Compound & Symmetry & Case & Theory & Remark & Result & measured \\
\hline
rhombohedral Cd4SSeTe2 & R3m, No. 160 & +1% equibiaxial strain in (0001), other strain components zero & DSH+SOC & - & calculated lowest direct bandgap 0.920 eV & - \\
Ba2BiNbO6 & C2/m & - & AM05 & - & calculated lowest direct bandgap 2.043 eV & Ba2BiNbO6 (double perovskite, R-3): smallest direct gap = 3.24 eV (film, UV-vis transmission and reflection) \\
monoclinic Na$_{2}$YBiTe$_{3}$Se & Pm, #6 & biaxially strained by -2% in the (010) plane & TASK & - & calculated lowest direct bandgap 2.599 eV & - \\
hexagonal LaFBr$_{2}$ & P6$_{3}$/mmc, #194 & +1.5% strain applied along the [11$\bar{2}$0] axis & BEEF-vdW & - & calculated lowest direct bandgap 3.117 eV & - \\
rhombohedral Sn$_{6}$Si$_{3}$Ge & R3m, #160 & under 3 GPa & PBE0 & - & calculated lowest direct bandgap 0.905 eV & - \\
monoclinic aluminum sulfide & C2/m, #12 & - & HSE06 & - & calculated lowest direct bandgap 2.740 eV & Al2S3 (α, P61): band gap = 4.1 eV (300 K) \\
triclinic TlTeS & P1, #1 & biaxially strained by +2.25% in the (001) plane & DD-r2SCANH & - & calculated lowest direct bandgap 1.675 eV & - \\
monoclinic PoSe$_{2}$ & C2/m, #12 & - & HSE06+D3(BJ) & - & calculated lowest direct bandgap 0.913 eV; Voigt–Reuss–Hill shear modulus 24.18 GPa; isotropic Young's modulus in the Voigt–Reuss–Hill (VRH) scheme 60.37 GPa; isotropic Poisson ratio (VRH) 0.248 & - \\
Hg3Be2Se5 & R3m & - & r2SCANh & - & calculated lowest direct bandgap 0.532 eV & - \\
rhombohedral CoIr$_{3}$Sb$_{4}$Se$_{4}$ & R3, #146 & - & HSE06 & - & calculated lowest direct bandgap 1.902 eV & - \\
orthorhombic BaSeI & Immm, #71 & at the lattice parameters of BaTeI & GW (G₀W₀@HSE06) & - & calculated lowest direct bandgap 4.198 eV & - \\
Ag2Au2SnPbO4 & C2 & +1% biaxial strain in the (001) plane & LDA & - & calculated lowest direct bandgap 0.958 eV & - \\
tetragonal AlBN$_{2}$ & P$\bar{4}$m2, #115 & under 5 GPa & LAK & - & calculated lowest direct bandgap 4.059 eV & - \\
K2NiF4-type rubidium tetrafluorozincate & - & - & r2SCAN+D4+SOC & - & calculated lowest direct bandgap 6.426 eV & - \\
monoclinic hafnium triselenide & P2$_{1}$/m, #11 & - & HSE06+D3(BJ) & - & calculated lowest direct bandgap 1.016 eV & - \\
orthorhombic CdHg$_{2}$Zn$_{2}$Te$_{5}$ & Imm2, #44 & - & r2SCAN0 & - & calculated lowest direct bandgap 1.727 eV & - \\
monoclinic Mo$_{3}$WO$_{12}$ & Cm, #8 & biaxially strained by -1.2% in the (001) plane & vdW-DF3-opt2 & - & calculated lowest direct bandgap 0.970 eV & - \\
orthorhombic Al$_{2}$S$_{2}$BrI & Pmm2, #25 & - & SG4 & - & calculated lowest direct bandgap 1.748 eV & - \\
monoclinic lead titanate & P2$_{1}$/m, #11 & - & HSE06 & - & calculated lowest direct bandgap 4.079 eV & - \\
Mg7S5SeTe & R3m & - & PBEsol & doubtful: the gap is so narrow that the bands may be crossed or inverted & calculated lowest direct bandgap 0.874 eV & - \\
rhombohedral zinc metagermanate & R32, #155 & at the lattice parameters of ZnSnO$_{3}$ & HISS & - & calculated lowest direct bandgap 3.777 eV & - \\
In3GaAs4 & P-4m2 & - & HSE06 & - & calculated lowest direct bandgap 0.509 eV & In0.75Ga0.25As (alloy, F-43m): band gap = 0.57 eV (12 K, band-to-band photoluminescence peak) \\
monoclinic Sr$_{2}$Ga$_{2}$Al$_{2}$TeS$_{7}$ & Cm, #8 & +2.4% strain applied along the [100] axis & HSE06 & - & calculated lowest direct bandgap 3.786 eV & - \\
rhombohedral Mg$_{2}$SSe & R$\bar{3}$m, #166 & - & DD-RSH-CAM & - & calculated lowest direct bandgap 4.016 eV & - \\
triclinic In$_{2}$AlGaB$_{2}$As$_{6}$ & P1, #1 & - & M06-SX & - & calculated lowest direct bandgap 1.250 eV & - \\
monoclinic CsRbK$_{2}$Cd$_{4}$As$_{4}$ & C2/m, #12 & +2.4% strain applied along the [001] axis & r2SCAN+D4 & doubtful: the gap is so narrow that the bands may be crossed or inverted & calculated lowest direct bandgap 0.041 eV & - \\
tilasite (CaMgAsO$_{4}$F) & - & - & B1WC & - & calculated lowest direct bandgap 5.973 eV & - \\
monoclinic InMoO$_{4}$F & C2/m, #12 & - & PBEsol & - & calculated lowest direct bandgap 3.970 eV & - \\
CdHgZnS3 & Cm & - & PBEsol & - & calculated lowest direct bandgap 0.639 eV & - \\
CsTl2InCl6 & R3 & on the lattice of CsK2InCl6 & B3PW91 & - & calculated lowest direct bandgap 5.024 eV & - \\
tetragonal Sr$_{2}$CuInO$_{3}$S & P4/nmm, #129 & - & HSE06 & - & calculated lowest direct bandgap 1.998 eV & band gap = 2.29 eV (powder, diffuse reflectance) \\
orthorhombic chlorine & Cmce, #64 & under 8 GPa & HISS & - & calculated lowest direct bandgap 4.982 eV & - \\